Na2ZnGe2Se6 (I4/mcm): theory against experiment

### Volume
| source | value | notes |
|---|---|---|
| rev-vdW-DF2 | 25.99 Å³/atom | calculated |
| r²SCAN | 26.51 Å³/atom | calculated |
| r2SCAN+rVV10 | 25.52 Å³/atom | calculated |
| RPBE | 29.88 Å³/atom | calculated |
| revPBE+D3 | 24.16 Å³/atom | calculated |
| vdW-DF3-opt2 | 25.66 Å³/atom | calculated |
| HSE | 27.05 Å³/atom | calculated |
| optB88-vdW | 26.29 Å³/atom | calculated |
| GGA-PBEsol | 25.31 Å³/atom | calculated |
| HSEsol | 25.61 Å³/atom | calculated |
| PBE0 | 26.97 Å³/atom | calculated |
| SCAN | 26.16 Å³/atom | calculated |
| GGA-PBE | 27.54 Å³/atom | calculated |
| DFT-LDA | 23.91 Å³/atom | calculated |
| experiment | 25.62 Å³/atom | 293 K, diffraction |

### Density
| source | value | notes |
|---|---|---|
| r2SCAN+rVV10 | 4.32 g/cm³ | calculated |
| experiment | 4.303 g/cm³ | tetragonal, X-ray density |

### Lattice constant a
| source | value | notes |
|---|---|---|
| HSE | 7.924 Å | calculated |
| DFT-LDA | 7.566 Å | calculated |
| GGA-PBE | 7.975 Å | calculated |
| r2SCAN+D3 | 7.73 Å | calculated |
| r2SCAN+rVV10 | 7.745 Å | calculated |
| RPBE | 8.236 Å | calculated |
| BEEF-vdW | 7.98 Å | calculated |
| GGA-PBEsol | 7.734 Å | calculated |
| PBE0 | 7.916 Å | calculated |
| r²SCAN | 7.866 Å | calculated |
| AM05 | 7.895 Å | calculated |
| r2SCAN0 | 7.858 Å | calculated |
| optB86b-vdW | 7.761 Å | calculated |
| BLYP | 8.229 Å | calculated |
| experiment | 7.757 Å | 293 K, diffraction |

### Lattice constant c
| source | value | notes |
|---|---|---|
| HSE | 18.95 Å | calculated |
| r2SCAN+D3 | 18.71 Å | calculated |
| PBE0 | 18.93 Å | calculated |
| B3LYP | 19.37 Å | calculated |
| HSEsol | 18.69 Å | calculated |
| r2SCAN0 | 18.82 Å | calculated |
| DFT-LDA | 18.38 Å | calculated |
| r2SCAN+rVV10 | 18.72 Å | calculated |
| r²SCAN | 18.87 Å | calculated |
| rVV10 | 19.09 Å | calculated |
| r2SCAN-L | 18.92 Å | calculated |
| GGA-PBEsol | 18.62 Å | calculated |
| GGA-PBE | 19.05 Å | calculated |
| BEEF-vdW | 19.19 Å | calculated |
| experiment | 18.734 Å | 293 K, diffraction |